Task: estimate the PBE0@PBE result for wurtzite GaN (P63mc) (-2% biaxial strain in the (0001) plane).
Answer: calculated smallest direct gap 3.977 eV
As measured, unstrained GaN (wurtzite, P63mc) has a band gap of 3.5 eV.

Q: What does PBE0 give for 4H-PbI₂?
A: The calculated smallest direct gap is 3.521 eV.
In experiments on PbI2 (P63mc), the band gap is 2.44 eV (nanostructure, 27 nm, band-edge photoluminescence peak wavelength).

Q: What does PBE0@PBE give for HgZnSSe (Pmm2) (on the lattice of CdZnSSe)?
A: The calculated smallest direct gap is 1.633 eV.

Task: estimate the r2SCANh result for ordered Sc₀.₅In₀.₅N (R3̄m, no. 166) ((0001) in-plane biaxial strain of +2%).
Answer: calculated smallest direct gap 3.104 eV

Task: estimate the HSE06@PBE result for Sr₂BiAsO₆ (I4/m, no. 87) ((001) in-plane biaxial strain of -1.5%).
Answer: calculated smallest direct gap 3.713 eV

Task: estimate the HSEsol result for Sb₂STe₂ (R3m, no. 160) (at a pressure of 3 GPa) (remark: doubtful: the step to a band edge, which was taken from another method's bands, may not hold here).
Answer: calculated smallest direct gap 0.375 eV

Task: estimate the revPBE result for layered LiCoO₂ (R3̄m, no. 166) ([0001] axis strained uniaxially by +1.5%).
Answer: calculated smallest direct gap 1.053 eV

Q: What does LDA give for ordered Hf₀.₅Zr₀.₅O₂ (P2₁/m, no. 11) ([100] axis strained uniaxially by +0.5%)?
A: The calculated smallest direct gap is 4.243 eV.

Task: estimate the r2SCAN+rVV10 result for matlockite-type SrFI.
Answer: calculated smallest direct gap 4.940 eV

Task: estimate the LDA result for SrCaSn₂O₆ (P4/mmm, no. 123).
Answer: calculated smallest direct gap 2.062 eV

Q: What does HSE06@PBE give for BaCa₂Sb₂ (P3̄m1, no. 164)?
A: The calculated smallest direct gap is 2.143 eV.

Task: estimate the B3LYP result for zincblende BP.
Answer: calculated smallest direct gap 4.956 eV
In the lab, BP (F-43m) shows a smallest direct gap of 4.25 eV (film, photo- and electroreflectance).